ZnSnSbP (Cc) by Boltzmann equation in r²SCAN → proportion of κL due to wave-like phonon tunnelling at room temperature (Boltzmann equation, r2SCAN) 0.48 %, max-to-min anisotropy ratio of the phonon thermal conductivity at room temperature from r²SCAN BTE calculations 1.04, worst-direction phonon thermal conductivity kph at room temperature (Boltzmann transport, r2SCAN) 13.03 W/m-K, r2SCAN BTE mode-averaged phonon linewidth normalized by frequency at room temperature 0.52 %, r²SCAN-calculated mean κph at room temperature 13.3 W/m-K
Zr4Sr3BaSe12 (Pm) by Boltzmann equation in r²SCAN → proportion of κL due to wave-like phonon tunnelling at room temperature (Boltzmann equation, r2SCAN) 18.03 %, max-to-min anisotropy ratio of the phonon thermal conductivity at room temperature from r²SCAN BTE calculations 2.78, worst-direction phonon thermal conductivity kph at room temperature (Boltzmann transport, r2SCAN) 0.87 W/m-K, mean phonon Γ/ω (r2SCAN, 300 K) 2.7 %, r²SCAN-calculated mean κph at room temperature 1.42 W/m-K
BiCa4I5 (C2/m) by Boltzmann equation in r²SCAN → proportion of κL due to wave-like phonon tunnelling at room temperature (Boltzmann equation, r2SCAN) 10.66 %, κL,max/κL,min (r2SCAN, 300 K) 2.96, κ_lat along the lowest-conductivity axis (T = 300 K, r²SCAN) 0.54 W/m-K, mean phonon Γ/ω (r2SCAN, 300 K) 3.7 %, average lattice thermal conductivity at room temperature from the Boltzmann transport equation with r2SCAN 0.99 W/m-K
Ag2InGaTe4 (I-4) by Boltzmann equation in r²SCAN → proportion of κL due to wave-like phonon tunnelling at room temperature (Boltzmann equation, r2SCAN) 4.49 %, max-to-min anisotropy ratio of the phonon thermal conductivity at room temperature from r²SCAN BTE calculations 1.03, worst-direction phonon thermal conductivity kph at room temperature (Boltzmann transport, r2SCAN) 1.67 W/m-K, r2SCAN BTE mode-averaged phonon linewidth normalized by frequency at room temperature 3.99 %, r²SCAN-calculated mean κph at room temperature 1.7 W/m-K
AlGaHgSe4 (I-4) by Boltzmann equation in r²SCAN+rVV10 → proportion of κL due to wave-like phonon tunnelling at room temperature (Boltzmann equation, r2SCAN) 2.54 %, max-to-min anisotropy ratio of the phonon thermal conductivity at room temperature from r²SCAN BTE calculations 1.02, worst-direction phonon thermal conductivity kph at room temperature (Boltzmann transport, r2SCAN) 2.10 W/m-K, r2SCAN BTE mode-averaged phonon linewidth normalized by frequency at room temperature 1.70 %, average lattice thermal conductivity at room temperature from the Boltzmann transport equation with r2SCAN 2.13 W/m-K
ZrGe2O6 (P-31m) by Boltzmann equation in r²SCAN+rVV10 → proportion of κL due to wave-like phonon tunnelling at room temperature (Boltzmann equation, r2SCAN) 2.27 %, max-to-min anisotropy ratio of the phonon thermal conductivity at room temperature from r²SCAN BTE calculations 1.11, worst-direction phonon thermal conductivity kph at room temperature (Boltzmann transport, r2SCAN) 17.27 W/m-K, r2SCAN BTE mode-averaged phonon linewidth normalized by frequency at room temperature 1.14 %, average lattice thermal conductivity at room temperature from the Boltzmann transport equation with r2SCAN 18.53 W/m-K, average lattice thermal conductivity at room temperature for a grain size of 20 nm (r2SCAN+rVV10) 6.716 W/m-K
Li2PtO2 (Immm) by Boltzmann equation in r²SCAN → proportion of κL due to wave-like phonon tunnelling at room temperature (Boltzmann equation, r2SCAN) 2.07 %, max-to-min anisotropy ratio of the phonon thermal conductivity at room temperature from r²SCAN BTE calculations 3.65, worst-direction phonon thermal conductivity kph at room temperature (Boltzmann transport, r2SCAN) 7.26 W/m-K, r2SCAN BTE mode-averaged phonon linewidth normalized by frequency at room temperature 3.51 %, r²SCAN-calculated mean κph at room temperature 14.3 W/m-K
IrF4 (Fdd2) by Boltzmann equation in r²SCAN → proportion of κL due to wave-like phonon tunnelling at room temperature (Boltzmann equation, r2SCAN) 4.35 %, r2SCAN BTE mode-averaged phonon linewidth normalized by frequency at room temperature 2.50 %
AuY2Se (Cmcm) by Boltzmann equation in r²SCAN → proportion of κL due to wave-like phonon tunnelling at room temperature (Boltzmann equation, r2SCAN) 3.00 %, r2SCAN BTE mode-averaged phonon linewidth normalized by frequency at room temperature 1.00 %
SnMg3Cs2P4 (Cm) by Boltzmann equation in r²SCAN+rVV10 → proportion of κL due to wave-like phonon tunnelling at room temperature (Boltzmann equation, r2SCAN) 3.51 %, maximum-to-minimum directional phonon thermal conductivity ratio at room temperature from vdW-corrected r²SCAN 2.18, minimum over directions of the lattice thermal conductivity (LTC) at room temperature using r²SCAN with a dispersion correction 1.66 W/m-K, mean relative phonon linewidth at room temperature (dispersion-corrected r2SCAN) 1.5 %, average lattice thermal conductivity at room temperature from the Boltzmann transport equation with r2SCAN 2.49 W/m-K
Ag2MgSiTeSe3 (Cm) by Boltzmann equation in r²SCAN → proportion of κL due to wave-like phonon tunnelling at room temperature (Boltzmann equation, r2SCAN) 18.04 %, max-to-min anisotropy ratio of the phonon thermal conductivity at room temperature from r²SCAN BTE calculations 1.53, worst-direction phonon thermal conductivity kph at room temperature (Boltzmann transport, r2SCAN) 0.58 W/m-K, mean phonon Γ/ω (r2SCAN, 300 K) 5.8 %, average lattice thermal conductivity at room temperature from the Boltzmann transport equation with r2SCAN 0.74 W/m-K
Al5As3Se3 (Pmm2) by Boltzmann equation in r²SCAN+rVV10 → proportion of κL due to wave-like phonon tunnelling at room temperature (Boltzmann equation, r2SCAN) 0.57 %, max-to-min anisotropy ratio of the phonon thermal conductivity at room temperature from r²SCAN BTE calculations 2.44, worst-direction phonon thermal conductivity kph at room temperature (Boltzmann transport, r2SCAN) 9.78 W/m-K, r2SCAN BTE mode-averaged phonon linewidth normalized by frequency at room temperature 0.48 %, average lattice thermal conductivity at room temperature (r2SCAN+rVV10) 15.6 W/m-K
Mg3Te2Se (Cc) by Boltzmann equation in r²SCAN+rVV10 → proportion of κL due to wave-like phonon tunnelling at room temperature (Boltzmann equation, r2SCAN) 1.20 %, max-to-min anisotropy ratio of the phonon thermal conductivity at room temperature from r²SCAN BTE calculations 1.15, worst-direction phonon thermal conductivity kph at room temperature (Boltzmann transport, r2SCAN) 7.85 W/m-K, r2SCAN BTE mode-averaged phonon linewidth normalized by frequency at room temperature 0.77 %, average lattice thermal conductivity at room temperature (r2SCAN+rVV10) 8.56 W/m-K
InZn3AgS5 (P1) by Boltzmann equation in r²SCAN → proportion of κL due to wave-like phonon tunnelling at room temperature (Boltzmann equation, r2SCAN) 3.99 %, max-to-min anisotropy ratio of the phonon thermal conductivity at room temperature from r²SCAN BTE calculations 1.20, worst-direction phonon thermal conductivity kph at room temperature (Boltzmann transport, r2SCAN) 3.54 W/m-K, r2SCAN BTE mode-averaged phonon linewidth normalized by frequency at room temperature 1.80 %, r²SCAN-calculated mean κph at room temperature 3.82 W/m-K
monoclinic WZnO4 by Boltzmann equation in r²SCAN → proportion of κL due to wave-like phonon tunnelling at room temperature (Boltzmann equation, r2SCAN) 8.38 %, max-to-min anisotropy ratio of the phonon thermal conductivity at room temperature from r²SCAN BTE calculations 2.47, worst-direction phonon thermal conductivity kph at room temperature (Boltzmann transport, r2SCAN) 2.60 W/m-K, r2SCAN BTE mode-averaged phonon linewidth normalized by frequency at room temperature 2.50 %, average lattice thermal conductivity at room temperature from the Boltzmann transport equation with r2SCAN 4.38 W/m-K [experiment: thermal conductivity 4.54 W/(m K) (along c, 300 K, steady-state longitudinal heat flow)]
InY3Se6 (Cmc21) by Boltzmann equation in r²SCAN+rVV10 → proportion of κL due to wave-like phonon tunnelling at room temperature (Boltzmann equation, r2SCAN) 9.32 %, maximum-to-minimum directional phonon thermal conductivity ratio at room temperature from vdW-corrected r²SCAN 1.48, minimum over directions of the lattice thermal conductivity (LTC) at room temperature using r²SCAN with a dispersion correction 1.68 W/m-K, mean relative phonon linewidth at room temperature (dispersion-corrected r2SCAN) 1.5 %, average lattice thermal conductivity at room temperature from the Boltzmann transport equation with r2SCAN 2.14 W/m-K
wolframite-type TaGaO4 (P2/c) by Boltzmann equation in r²SCAN → proportion of κL due to wave-like phonon tunnelling at room temperature (Boltzmann equation, r2SCAN) 4.84 %, max-to-min anisotropy ratio of the phonon thermal conductivity at room temperature from r²SCAN BTE calculations 1.72, worst-direction phonon thermal conductivity kph at room temperature (Boltzmann transport, r2SCAN) 6.74 W/m-K, mean phonon Γ/ω (r2SCAN, 300 K) 1.9 %, r²SCAN-calculated mean κph at room temperature 9.45 W/m-K
chalcopyrite ZnSiAs2 (I-42d) by Boltzmann equation in r²SCAN → proportion of κL due to wave-like phonon tunnelling at room temperature (Boltzmann equation, r2SCAN) 1.00 %, max-to-min anisotropy ratio of the phonon thermal conductivity at room temperature from r²SCAN BTE calculations 1.08, worst-direction phonon thermal conductivity kph at room temperature (Boltzmann transport, r2SCAN) 20.90 W/m-K, r2SCAN BTE mode-averaged phonon linewidth normalized by frequency at room temperature 0.50 %, r²SCAN-calculated mean κph at room temperature 22.0 W/m-K [experiment: thermal conductivity 0.14 W/(cm K), or 14 W/(m K) (300 K)]
ZnHgMg2Se4 (I-42m) by Boltzmann equation in r²SCAN → proportion of κL due to wave-like phonon tunnelling at room temperature (Boltzmann equation, r2SCAN) 4.00 %, max-to-min anisotropy ratio of the phonon thermal conductivity at room temperature from r²SCAN BTE calculations 1.20, worst-direction phonon thermal conductivity kph at room temperature (Boltzmann transport, r2SCAN) 2.20 W/m-K, r2SCAN BTE mode-averaged phonon linewidth normalized by frequency at room temperature 1.90 %, r²SCAN-calculated mean κph at room temperature 2.49 W/m-K
NaSm3Ti2Sb2O14 (P2/c) by Boltzmann equation in r²SCAN → proportion of κL due to wave-like phonon tunnelling at room temperature (Boltzmann equation, r2SCAN) 40.24 %, r2SCAN BTE mode-averaged phonon linewidth normalized by frequency at room temperature 3.97 %
Cu3AsTe4 (I-42m) by Boltzmann equation in r²SCAN → proportion of κL due to wave-like phonon tunnelling at room temperature (Boltzmann equation, r2SCAN) 1.53 %, mean phonon Γ/ω (r2SCAN, 300 K) 1.4 %
ZnBaPF (P4/nmm) by Boltzmann equation in r²SCAN → proportion of κL due to wave-like phonon tunnelling at room temperature (Boltzmann equation, r2SCAN) 3.00 %, max-to-min anisotropy ratio of the phonon thermal conductivity at room temperature from r²SCAN BTE calculations 1.41, worst-direction phonon thermal conductivity kph at room temperature (Boltzmann transport, r2SCAN) 3.77 W/m-K, r2SCAN BTE mode-averaged phonon linewidth normalized by frequency at room temperature 2.50 %, average lattice thermal conductivity at room temperature from the Boltzmann transport equation with r2SCAN 4.81 W/m-K, direction-averaged κL (r2SCAN, 300 K, 20 nm grains) 2.09 W/m-K
BiBa3BO3 (P63/mmc) by Boltzmann equation in r²SCAN+rVV10 → proportion of κL due to wave-like phonon tunnelling at room temperature (Boltzmann equation, r2SCAN) 5.67 %, max-to-min anisotropy ratio of the phonon thermal conductivity at room temperature from r²SCAN BTE calculations 1.11, worst-direction phonon thermal conductivity kph at room temperature (Boltzmann transport, r2SCAN) 1.71 W/m-K, r2SCAN BTE mode-averaged phonon linewidth normalized by frequency at room temperature 3.15 %, average lattice thermal conductivity at room temperature from the Boltzmann transport equation with r2SCAN 1.83 W/m-K
chalcopyrite ZnSiP2 (I-42d) by Boltzmann equation in r²SCAN → proportion of κL due to wave-like phonon tunnelling at room temperature (Boltzmann equation, r2SCAN) 1.00 %, max-to-min anisotropy ratio of the phonon thermal conductivity at room temperature from r²SCAN BTE calculations 1.01, worst-direction phonon thermal conductivity kph at room temperature (Boltzmann transport, r2SCAN) 27.62 W/m-K, r2SCAN BTE mode-averaged phonon linewidth normalized by frequency at room temperature 0.60 %, r²SCAN-calculated mean κph at room temperature 27.7 W/m-K
cotunnite HfO2 by Boltzmann equation in r²SCAN → proportion of κL due to wave-like phonon tunnelling at room temperature (Boltzmann equation, r2SCAN) 6.00 %, max-to-min anisotropy ratio of the phonon thermal conductivity at room temperature from r²SCAN BTE calculations 1.40, worst-direction phonon thermal conductivity kph at room temperature (Boltzmann transport, r2SCAN) 6.24 W/m-K, r2SCAN BTE mode-averaged phonon linewidth normalized by frequency at room temperature 2.10 %, r²SCAN-calculated mean κph at room temperature 7.64 W/m-K [experiment: HfO2 (phase not stated): thermal conductivity 1.14 W/(m K) (298 to 698 K)]
BeHgTe2 (I-42d) by Boltzmann equation in r²SCAN → proportion of κL due to wave-like phonon tunnelling at room temperature (Boltzmann equation, r2SCAN) 5.13 %, max-to-min anisotropy ratio of the phonon thermal conductivity at room temperature from r²SCAN BTE calculations 1.10, worst-direction phonon thermal conductivity kph at room temperature (Boltzmann transport, r2SCAN) 1.59 W/m-K, r2SCAN BTE mode-averaged phonon linewidth normalized by frequency at room temperature 2.48 %, average lattice thermal conductivity at room temperature from the Boltzmann transport equation with r2SCAN 1.69 W/m-K
BeZnTe2 (P-4m2) by Boltzmann equation in r²SCAN → proportion of κL due to wave-like phonon tunnelling at room temperature (Boltzmann equation, r2SCAN) 0.20 %, max-to-min anisotropy ratio of the phonon thermal conductivity at room temperature from r²SCAN BTE calculations 1.20, worst-direction phonon thermal conductivity kph at room temperature (Boltzmann transport, r2SCAN) 17.65 W/m-K, mean phonon Γ/ω (r2SCAN, 300 K) 0.5 %, average lattice thermal conductivity at room temperature from the Boltzmann transport equation with r2SCAN 20.05 W/m-K
Zn3MgO4 (Cm) by Boltzmann equation in r²SCAN → proportion of κL due to wave-like phonon tunnelling at room temperature (Boltzmann equation, r2SCAN) 1.00 %, κL,max/κL,min (r2SCAN, 300 K) 1.22, κ_lat along the lowest-conductivity axis (T = 300 K, r²SCAN) 26.29 W/m-K, mean phonon Γ/ω (r2SCAN, 300 K) 0.9 %, average lattice thermal conductivity at room temperature from the Boltzmann transport equation with r2SCAN 28.29 W/m-K
ZnMgSi2P4 (I-4) by Boltzmann equation in r²SCAN → proportion of κL due to wave-like phonon tunnelling at room temperature (Boltzmann equation, r2SCAN) 0.57 %, max-to-min anisotropy ratio of the phonon thermal conductivity at room temperature from r²SCAN BTE calculations 1.01, worst-direction phonon thermal conductivity kph at room temperature (Boltzmann transport, r2SCAN) 19.44 W/m-K, r2SCAN BTE mode-averaged phonon linewidth normalized by frequency at room temperature 0.70 %, r²SCAN-calculated mean κph at room temperature 19.5 W/m-K
Bi8Te3 (R-3m) by Boltzmann equation in r²SCAN+D4 → proportion of κL due to wave-like phonon tunnelling at room temperature (Boltzmann equation, r2SCAN) 7.98 %, mean relative phonon linewidth at room temperature (dispersion-corrected r2SCAN) 1.5 %
Cu2PbO2 (C2/c) by Boltzmann equation in r²SCAN → proportion of κL due to wave-like phonon tunnelling at room temperature (Boltzmann equation, r2SCAN) 5.74 %, max-to-min anisotropy ratio of the phonon thermal conductivity at room temperature from r²SCAN BTE calculations 1.36, worst-direction phonon thermal conductivity kph at room temperature (Boltzmann transport, r2SCAN) 2.53 W/m-K, r2SCAN BTE mode-averaged phonon linewidth normalized by frequency at room temperature 2.23 %, average lattice thermal conductivity at room temperature from the Boltzmann transport equation with r2SCAN 2.83 W/m-K
ZnMg3O4 (Cm) by Boltzmann equation in r²SCAN → proportion of κL due to wave-like phonon tunnelling at room temperature (Boltzmann equation, r2SCAN) 1.00 %, max-to-min anisotropy ratio of the phonon thermal conductivity at room temperature from r²SCAN BTE calculations 1.35, worst-direction phonon thermal conductivity kph at room temperature (Boltzmann transport, r2SCAN) 30.68 W/m-K, mean phonon Γ/ω (r2SCAN, 300 K) 0.7 %, average lattice thermal conductivity at room temperature from the Boltzmann transport equation with r2SCAN 34.74 W/m-K